DFT results

formula, space group, system, functional, remark, result, experimental value
NbTa2C3, Immm, shear strain of +1.8% between the [100] and [010] directions, PBE, -, mean distance to the nearest neighbour 2.234 Å; shortest distance from Ta to its first shell of neighbours 2.231 Å; longest distance from Ta to its first shell of neighbours 2.241 Å, -
NiMnSSe, Pmc21, -, PBEsol, -, formation energy -0.35 eV/atom, -
B1-MoN, -, -, optB88-vdW, -, formation energy -0.26 eV/atom, MoN (phase not stated): formation enthalpy = -17 kcal/mol
cubic perovskite HfCaO3, -, at 6 gigapascals, PBE, -, electron effective mass 0.51 m_e, -
Ta2O5, Cm, -1.6% uniaxial deformation along [001], PBE, -, longest distance from Ta to its first shell of neighbours 2.273 Å; mean transverse strain 0.363 %, -
Sn2CdZnO6, R3, -, MACE-MPA-0 (machine-learned potential), -, volume 12.7 Å³/atom, -
ScSb3Se2Te4, Pm, -, r2SCAN+rVV10, doubtful: it includes the strain energy of another functional's geometry, formation energy -0.55 eV/atom, -
Co3IrSi4, Pm, in the unit cell of IrPd3Si4, PBE, -, density of states within about 0.2 eV of the Fermi level 0.807 states/eV per atom; largest spin moment on one atom 0.000 μB, -
MnFe2Co2Ni7, Pmmm, -, PET-OMat-S (machine-learned potential), -, bulk modulus 175 GPa, -
TiAl2NbCo8, P3m1, -, SevenNet-l3i5 (machine-learned potential), -, lowest optical phonon at the zone centre (negative if imaginary) 61.69 cm⁻¹, -
rocksalt ZrC, Fm-3m, -, PBEsol, -, volume 12.7 Å³/atom, "volume = 12.98 Å³/atom (298 K, diffraction)"
ZrSn4S10, P-3m1, -, PET-OMat-S+D3(BJ) (machine-learned potential), without LO-TO splitting, highest zone-center phonon 360 cm-1, -